Calculated properties

PBEsol predicts that TiFeSi (P6$_{3}$/mmc) has a D(E) averaged from about 0.2 eV below to about 0.2 eV above E$_{F}$ of 0.892 states/eV per atom.
PBEsol+SOC predicts that W$_{2}$MoVTe$_{8}$ (P3m1) has a maximum local spin moment of 0.888 μB and a magnitude of the largest atomic orbital magnetic moment of 0.008 μB.
r2SCAN gives Ti3Ru2Ir (I4/mmm) (-1.2% biaxial strain in the (001) plane) a cell volume per atom of 14.4 Å3/atom.
PBEsol+D3(BJ) gives cubic inverse perovskite Ca$_{3}$GeO a cell volume per atom of 19.6 Å3/atom. When it is measured, the volume is 21.14 Å³/atom (diffraction).
PET-OMat-S (machine-learned potential) predicts that Cs2WF5 (P4/mmm) has a cell volume per atom of 25.0 Å3/atom.
PBEsol predicts that Mn3ZnSeTe3 (P3m1) has a power reflection coefficient at 589 nm of 28.96 %, a refractive index n (λ = 589 nm) of 3.308, an optical constant k at λ = 589 nm of 0.260, a refractive index n (λ = 193 nm) of 1.723 and an optical constant k at λ = 193 nm of 1.880.
SevenNet-0 (machine-learned potential) predicts that L12 Ni$_{3}$Al has a formation energy from the elements of -0.44 eV per atom. In the lab, Ni3Al (Pm-3m) shows a formation enthalpy of -37.6 kcal/mol (Cu3Au type).
PBEsol gives MgZnS$_{2}$ (P$\bar{4}$m2) (under biaxial strain of +1.5% in the (001) plane, other dimensions fixed) an ε$_{s}$ of 8.2.
OFR2 gives SnTe (P6$_{3}$/mmc) (initial structure: wurtzite) a median optical transition energy E$_{med}$ of 1.592 eV.
SCAN gives Cu$_{2}$GaAlO$_{2}$Se$_{2}$ (C2) (remark: doubtful: it includes the strain energy of another functional's geometry) a formation energy from the elements of -1.07 eV per atom.
SevenNet-l3i5 (machine-learned potential) gives Mn$_{3}$Co$_{4}$Si (P4/mmm) (remark: doubtful: it relaxed to a cell whose proportions differ from the given one's by over 8%; without LO-TO splitting) a top zone-centre optical mode of 338 cm-1.
r2SCAN predicts that SiGe$_{7}$ (Cm) has a formation energy from the elements of 0.02 eV per atom.
vdW-DF-cx predicts that Ga$_{2}$B$_{2}$N$_{3}$P (P3m1) has a D(E) averaged from about 0.2 eV below to about 0.2 eV above E$_{F}$ of 0.131 states/eV per atom.
LAK predicts that H$_{4}$SnNI$_{3}$ (R3) has a cell volume per atom of 29.1 Å3/atom.
r²SCANh gives Sc$_{4}$Li$_{4}$Te$_{7}$Se (R3m) a calculated energy gap of 1.14 eV.
PBEsol predicts that Cu$_{2}$AuIn (P4/mmm) has a Debye temperature from elastic wave velocities of 239.2 K.
SCAN gives Si$_{3}$As$_{4}$ (P$\bar{4}$3m) a cell volume per atom of 21.4 Å3/atom.
rev-vdW-DF2 predicts that beta-GaSe has a calculated direct band gap of 0.708 eV. In experiments on it, the smallest direct gap is 1.97 eV (powder, diffuse reflectance).
r2SCAN gives BaCeFe$_{2}$O$_{6}$ (P4/mmm) (remark: doubtful) a net magnetization of 0.91 μB per atom.
r²SCAN+rVV10 predicts that WTe$_{2}$ (P$\bar{6}$m2) has a lattice parameter a of 3.549 Å, a unit cell dimension c of 28.97 Å, a mass density of 9.229 g/cm3, an average nearest-neighbor distance ⟨d$_{NN}$⟩ of 2.726 Å, a minimum first-shell coordination distance d$_{min}$ of W of 2.726 Å and a longest W–neighbour distance in the first coordination sphere of 2.728 Å. In the lab, WTe2 (orthorhombic, Pmn21) shows a density of 9.43 g/cm³ (298 K).
r2SCAN gives Sc$_{4}$Ru$_{3}$Pd (I4$_{1}$/amd) a formation energy from the elements of -0.72 eV per atom.
HSE06 predicts that Pb2HfO4 (I4/mmm) has a cell volume per atom of 15.4 Å3/atom.
PBEsol gives MnFe$_{3}$Pt (I4mm) a formation energy from the elements of 0.00 eV per atom.
PBEsol gives an atomically thin sheet of VOCl (+2.4% in-plane biaxial strain) a work function of 5.42 eV.
PBEsol gives SmS$_{2}$ (P2$_{1}$/c) a cell volume per atom of 20.3 Å3/atom.
LDA predicts that MgSc$_{2}$Co (P4/mmm) has a net magnetization of 0.00 μB per atom.
rVV10 predicts that C4H4TlI3N2 (P-1) (+0.75% uniaxial strain along [010]) (remark: doubtful) has a direction-averaged hole mass m$_{h}$ (harmonic mean) of 2.991 m0.
PET-OMat-S (machine-learned potential) predicts that MnNi$_{2}$Al$_{3}$ (P4/mmm) has a formation energy from the elements of -0.54 eV per atom.
PBEsol0 gives RuAgF$_{6}$ (R$\bar{3}$) (uniaxially strained by +2.4% along [0001]) a maximum local spin moment of 2.254 μB.
vdW-DF predicts that CaMgMo$_{2}$N$_{6}$ (P1) (under biaxial strain of +2% in the (010) plane, other dimensions fixed) has a direction-averaged hole mass m$_{h}$ (harmonic mean) of 1.093 m0.
MEAM (force field) predicts that CrNi$_{8}$ (I4/mmm) has a cell volume per atom of 11.0 Å3/atom.
r2SCAN gives DyCoAl$_{2}$ (Cmcm) (remark: doubtful: it includes the strain energy of another functional's geometry) a formation energy from the elements of -0.47 eV per atom.